Calculated properties

Cs3InF6 (Fm-3m)
functional: WC
volume: 22.6 Å³/atom

Cd3HgSe4 (R3m)
functional: DFT-PBEsol
volume: 28.4 Å³/atom

In4GaB2N7 (Imm2)
functional: DFT-r2SCAN
volume: 11.8 Å³/atom

calcium disilicide (P4332)
functional: DFT-PBEsol
volume: 21.0 Å³/atom
experiment: CaSi2 (P-3m1): volume = 22.25 Å³/atom (diffraction)